According to DFT-PBEsol, rhombohedral CdZnSSe [R3m, #160] has a conduction-band effective mass of 0.10 m₀.
At the DFT-HSE06 level, rhombohedral GaCuS<sub>2</sub> [R-3m, #166] shows a crystal density of 4.234 g cm⁻³, a mean nearest-neighbour distance of 2.222 Å, a cell parameter a of 3.604 Å, a unit-cell parameter c of 20.65 Å and a ⟨d<sub>NN</sub>⟩ (Ga site, 6-fold coordination) of 2.451 Å. Measurements on GaCuS2 (gallite, I-42d) find a density of 4.37 g/cm³ (X-ray density).
According to TM, tetragonal BeCdSnO<sub>4</sub> [I-4, #82] has a computed band gap of 1.65 eV.
According to r²SCAN+D3(BJ), C6H6N2OSe2 [P21] has a ΔH<sub>f</sub> of 0.00 eV atom⁻¹.
According to SevenNet-l3i5 (machine-learned potential), cubic K<sub>3</sub>AlF<sub>6</sub> (+1% isotropic strain within the (001) plane) has an E<sub>strained</sub> − E<sub>unstrained</sub> of 0.926 meV/atom and an avg. in-plane stress (+ = tension) of 0.878 GPa.
According to LAK, NaSbO3 [Cmcm] (+2% uniaxial strain along [010], other dimensions held) (remark: doubtful) has a harmonic average of the effective mass of holes over crystal directions of 1.502 m₀.
At the rev-vdW-DF2 level, monoclinic W<sub>4</sub>SeTe<sub>7</sub> [Pm, #6] (+0.8% strain applied along the [100] axis) shows a computed band gap of 0.75 eV.
At the r²SCAN+SOC level, hexagonal YZnSb [P6<sub>3</sub>/mmc, #194] shows a ΔH<sub>f</sub> of -0.65 eV atom⁻¹.
At the CHGNet 0.3.0 (machine-learned potential) level, tetragonal HfFeNi<sub>6</sub> [P4/mmm, #123] (+2% strain applied along the [001] axis) shows a cell volume per atom of 11.9 Å³/atom.
At the DFT-r2SCAN level, orthorhombic Sc<sub>6</sub>TeSe [Amm2, #38] (+3% isotropic strain within the (001) plane) shows a computed band gap of 0.00 eV.
At the r²SCAN+D3(BJ)+SOC level, monoclinic Cu<sub>2</sub>HgSiSeS<sub>2</sub>Te [Cm, #8] (uniaxial [001] strain of +3%, laterally clamped) shows a conduction-band effective mass of 0.14 m₀.
According to SevenNet-l3i5 (machine-learned potential), Ca2Ti2O5 [P4/mmm] (on the lattice of Sr2Ti2O5) has a second-order elastic constant C<sub>44</sub> of 33.31 GPa, a Poisson's ratio (Hill) of 0.272, a longitudinal sound velocity v<sub>l</sub> (polycrystalline) of 6.519 km s⁻¹, a v<sub>t</sub> (polycrystal) of 3.649 km s⁻¹ and a θ<sub>D</sub> from elastic constants of 508.8 K.
At the r²SCAN+D3(BJ) level, C6H4Br2O2S [Pc] (+2% biaxial strain in the (001) plane, other dimensions held) shows a computed minimum direct band gap of 3.367 eV.
According to PBEsol+DMFT, rhombohedral CdLa<sub>2</sub>MnO<sub>6</sub> [R-3, #148] (fixed MgLa<sub>2</sub>MnO<sub>6</sub> cell) has a maximum PM-phase persistent d-shell moment of 2.892 μ_B and a largest instantaneous d-shell moment m<sub>inst</sub> of 3.101 μ_B.
According to DFT-PBEsol, R-phase BiFeO<sub>3</sub> (shear strain of +5.4% between the [1-100] and [11-20] directions) has a total magnetic moment per atom of 0.00 Bohr magnetons per atom. As measured, BiFeO3 (perovskite) has a saturation moment per atom of 0.01 μB (in a saturating field, 5 K, weak ferromagnetism of canted antiferromagnet, epitaxial film, SQUID magnetometry).
According to CHGNet 0.3.0 (machine-learned potential), monoclinic PbCr<sub>2</sub>O<sub>5</sub> [P2<sub>1</sub>/m, #11] (remark: not the ground state; without LO-TO splitting) has a highest optical phonon frequency at Γ of 682 cm-1.
At the DFT-PBEsol level, tetragonal GdNiBi<sub>2</sub> [P4/nmm, #129] shows a DOS within ~0.2 eV of E<sub>F</sub> of 0.717 states/eV per atom, a DOS spin polarization near E<sub>F</sub> of -15.56 % and a maximum spin magnetic moment on a single atom of 6.763 μ_B.
According to DFT-r2SCAN, tetragonal Mg<sub>5</sub>Zr<sub>3</sub> [I4/mmm, #139] (-3% isotropic strain within the (001) plane) has a cell parameter a of 4.213 Å, a unit-cell parameter c of 19.45 Å, a crystal density of 3.802 g cm⁻³, a mean nearest-neighbour distance of 2.987 Å, a minimum first-shell coordination distance d<sub>min</sub> of Zr of 2.979 Å and a longest Zr–X distance (X = first-shell neighbor) of 3.433 Å.
According to PET-OMAD-S (machine-learned potential), tetragonal SrCu<sub>6</sub>As<sub>2</sub> [P4/mmm, #123] (remark: without LO-TO splitting) has a highest optical phonon frequency at Γ of 249 cm-1.
At the DFT-r2SCAN level, orthorhombic LaLuS<sub>3</sub> [Pnma, #62] shows a computed band gap of 2.66 eV.
At the DFT-r2SCAN level, orthorhombic ZrMoGe<sub>4</sub> [F222, #22] (fixed TiMoGe<sub>4</sub> cell) shows a DOS within ~0.2 eV of E<sub>F</sub> of 0.326 states/eV per atom.
At the HSE12s level, cubic Ta<sub>7</sub>Ir [Im-3m, #229] shows a bulk modulus B<sub>0</sub> of 229 GPa.
According to DFT-HSE06, Rh7Ag [Fm-3m] has a DOS within ~0.2 eV of E<sub>F</sub> of 0.892 states/eV per atom, a shear modulus (VRH average) of 125.1 GPa, a VRH Young's modulus of 322.7 GPa, a second-order elastic constant C<sub>11</sub> of 372.5 GPa, a second-order elastic constant C<sub>12</sub> of 197.9 GPa and a second-order elastic constant C<sub>44</sub> of 159.2 GPa.
At the DFT-r2SCAN level, cubic TiMnFe<sub>4</sub> [F-43m, #216] (shear strain of +1.12% between the [001] and [110] directions) (remark: doubtful) shows a total magnetic moment per atom of 1.90 Bohr magnetons per atom.
At the DFT-PBEsol level, hexagonal La<sub>3</sub>CuPbS<sub>7</sub> [P6<sub>3</sub>, #173] shows a cell volume per atom of 22.8 Å³/atom.
At the DFT-r2SCAN level, monoclinic Ru<sub>2</sub>Ni<sub>6</sub>Si<sub>3</sub>Ge [Pm, #6] (-1% isotropic strain within the (100) plane) shows a cell parameter a of 5.647 Å, a cell parameter along the b axis of 3.576 Å, a unit-cell parameter c of 6.886 Å, a crystal density of 8.492 g cm⁻³, a mean nearest-neighbour distance of 2.290 Å and a minimum first-shell coordination distance d<sub>min</sub> of Si of 2.208 Å.
According to GAM, monoclinic TaNb<sub>4</sub> [C2/m, #12] has a DOS within ~0.2 eV of E<sub>F</sub> of 1.466 states/eV per atom.
At the DFT-r2SCAN level, monoclinic Nb<sub>2</sub>Mo<sub>5</sub> [C2/m, #12] shows a crystal density of 9.720 g cm⁻³, a mean nearest-neighbour distance of 2.738 Å, a cell parameter a of 10.11 Å, a cell parameter along the b axis of 3.188 Å, a unit-cell parameter c of 7.126 Å and a β (conventional cell) of 98.12 °.
According to DFT-r2SCAN, tetragonal HfZr<sub>3</sub>O<sub>8</sub> [I-42m, #121] (+1.5% isotropic strain within the (100) plane) has a unit-cell parameter c of 10.58 Å, a crystal density of 6.990 g cm⁻³, a mean nearest-neighbour distance of 2.062 Å, a minimum first-shell coordination distance d<sub>min</sub> of O of 2.045 Å, a longest O–X distance (X = first-shell neighbor) of 2.088 Å and an ε<sub>zz</sub> (z normal to the (100) plane) of -0.622 %.
According to r²SCAN+D4+SOC, cubic Kr [Fm-3m, #225] has a cell volume per atom of 47.0 Å³/atom.
According to r²SCAN+SOC, TaRh5 [Cmmm] has a DOS within ~0.2 eV of E<sub>F</sub> of 0.749 states/eV per atom.
At the EAM (force field) level, omega-phase Ti shows a cell volume per atom of 18.1 Å³/atom. As measured, Ti (P63/mmc) has a volume of 17.66 Å³/atom (diffraction).